Formula & Symmetry & Method & Volume [Å³/atom] & measured \\
\hline
tetragonal Ge$_3$Sr & I4/mmm & r2SCAN+rVV10 & 22.4 & - \\
tetragonal BiNaRh & P4/nmm & r²SCAN & 23.1 & - \\
La6CoPb2 & Amm2 & r²SCAN & 31.9 & - \\
tetragonal Al$_{47}$MnSc$_{16}$ & I4/mmm & GGA-PBEsol & 16.8 & - \\
Th3P4-type La$_3$Te$_4$ & - & r2SCAN+rVV10 & 32.2 & volume 31.79 Å³/atom (diffraction) \\
trigonal F$_6$GaKZn & P312 & r²SCAN & 15.1 & - \\
cubic Hg$_3$MgTe$_4$ & P$\bar{4}$3m & r2SCAN+rVV10 & 34.4 & - \\
α-Cu$_3$O$_8$V$_2$ & - & r2SCAN+U & 11.9 & volume 11.98 Å³/atom (diffraction) \\
rhombohedral GeInSe$_3$ & R$\bar{3}$ & r2SCAN+rVV10 & 25.5 & - \\
orthorhombic Sb$_4$Sc$_5$Te & Immm & r2SCAN+rVV10 & 25.1 & - \\
Nb3Te2 & I4/mmm & optB86b-vdW & 22.4 & - \\
TiWRe2 & Fm-3m & r²SCAN & 15.1 & - \\
PbGeS2 & Pmn21 & r2SCAN+rVV10 & 23.5 & - \\
K5Br4Cl & R-3m & r2SCAN+rVV10 & 34.0 & - \\
monoclinic Br$_9$K$_2$Nb$_3$ & C2/m & r2SCAN+rVV10 & 28.9 & - \\
CaLu2O4 & Pnma & HSE & 13.3 & volume 13.29 Å³/atom (diffraction) \\
monoclinic Cu$_2$GeSSe$_2$ & Cc & r²SCAN & 20.4 & - \\
orthorhombic BaLa$_3$Te$_4$ & Cmmm & GGA-PBEsol & 34.4 & - \\
orthorhombic Ca$_2$Rh$_3$Si$_5$ & Ibam & r²SCAN & 16.4 & - \\
tetragonal Br$_4$NbRbS & P4/n & r²SCAN & 36.6 & - \\
orthorhombic Mg$_2$O$_3$Zn & Cmc2$_1$ & r²SCAN & 11.8 & - \\
orthorhombic BaMnS$_2$ & Pnma & r²SCAN & 25.4 & - \\
orthorhombic In$_2$O$_4$Sr & Pnma & r2SCAN+rVV10 & 13.2 & volume 13.10 Å³/atom (diffraction) \\
tetragonal Cu$_2$La$_2$Mg & P4/mbm & r²SCAN & 24.7 & volume 24.86 Å³/atom (diffraction) \\